Benchmark for CH4EuNaO7P2 (P21/c)

### Volume
| source | value | notes |
|---|---|---|
| r2SCAN+rVV10 | 10.31 Å³/atom | calculated |
| expt. | 10.44 Å³/atom | 100 K, diffraction |